DFT results

Crystal; Symmetry; Case; Method; Remark; Result; experimental value
YGaN2; P-4m2; +0.75% biaxial strain in the (110) plane; PET-MAD-S 1.6 (machine-learned potential); -; volume 14.6 Å³ per atom; -
TaNbC; P3m1; 1/1 superlattice; PET-OMat-S (machine-learned potential); -; bulk modulus 220 GPa; -
rock-salt barium selenide; -; -; PET-MAD-S 1.6 (machine-learned potential); -; volume 36.5 Å³ per atom; volume = 35.94 Å³/atom (diffraction)
HfScN2; P4/nmm; 2/2 superlattice; SevenNet-l3i5 (machine-learned potential); -; volume 11.6 Å³ per atom; -
KNaTe; P4/nmm; -; PBEsol; -; bulk modulus 18 GPa; -
AuIn2Sn; P-6m2; -; PBEsol; -; resistivity times mean free path, ρλ (along c) 8.898 10⁻¹⁶ Ω m²; -
MoTaW2; P4mm; cell parameters taken from TiTaW2; r2SCAN; -; "density of states within about 0.2 eV of the Fermi level 0.409 states/eV per atom; mean Fermi velocity 7.308 10⁵ m/s; Drude plasma energy (mean over directions) 7.006 eV; Drude plasma energy (in the basal plane) 7.092 eV; Drude plasma energy (along c) 6.830 eV; resistivity times mean free path, ρλ (mean over directions) 8.979 10⁻¹⁶ Ω m²"; -
vacancy-ordered double perovskite cesium hexachlorostannate; -; under 6 GPa; PET-OMAD-S (machine-learned potential); -; "mean lattice thermal conductivity at 300 K 1.678 W/(m K); mean lattice thermal conductivity at 300 K with a single isotope of each element 1.694 W/(m K)"; -
rock-salt scandium arsenide; Fm-3m; -; PBEsol; without LO-TO splitting; top optical phonon 248 cm⁻¹; -
C54 NbSi2; Fddd; -; PET-OMat-S (machine-learned potential); -; volume 14.8 Å³ per atom; NbSi2 (P6222): volume = 14.60 Å³/atom (diffraction)
half-Heusler TiCoSb; F-43m; -; AM05; -; volume 16.4 Å³ per atom; -
Ba2AlGaSi2H2; Cm; -; LDA; doubtful; mean electron mass 0.26 electron masses; -
antifluorite rubidium sulfide; -; uniaxial strain ∥ [001]: +1.5%; PBE; -; mean electron mass 0.34 electron masses; -
rhombohedral antimony; -; ε_biax = -2.25% in the (10-10) plane; PET-MAD-S 1.6 (machine-learned potential); -; "energy relative to the unstrained cell 5.517 meV/atom; mean in-plane stress, positive in tension -1.265 GPa"; -
KYS2; R-3m; under 2 GPa; r2SCAN; -; volume 24.9 Å³ per atom; KYS2 (R-3m) at ambient pressure: volume = 25.54 Å³/atom (293 K, diffraction)
GeSiC2; P-6m2; shear strain of +1.5% between the [11-20] and [0001] directions; PBE+D3(BJ); -; theoretical smallest direct gap 1.522 eV; -
Li2AlZn; F-43m; 1/1 superlattice; PBE; -; volume 15.0 Å³ per atom; -
AsAlNP; Pmm2; cell parameters taken from GaAlNP; PBE; -; "density of states within about 0.2 eV of the Fermi level 0.259 states/eV per atom; mean Fermi velocity 6.259 10⁵ m/s"; -
Ag3Rh; P-6m2; cell parameters taken from Ru3Rh; PBEsol; doubtful; net moment 0.05 μB per atom; -
osmium dioxide; P4_2/mnm; ε_biax = -1.5% in the (110) plane; r2SCAN; -; volume 10.4 Å³ per atom; unstrained OsO2 (P42/mnm): volume = 10.75 Å³/atom (diffraction)
B2 AgCd; -; -; PBEsol; without LO-TO splitting; top optical phonon 138 cm⁻¹; -
Heusler ScPd2In; Fm-3m; -; PBEsol; -; bulk modulus 137 GPa; -
Li2ICl; P4/mmm; -; r2SCAN; doubtful: the cell and its end members may not have kept one structure; energy of mixing from LiCl and LiI in the Fm-3m structure 83.97 meV/atom; -
Li3Ag; Pm-3m; -; PET-OMAD-S (machine-learned potential); -; bulk modulus 25 GPa; -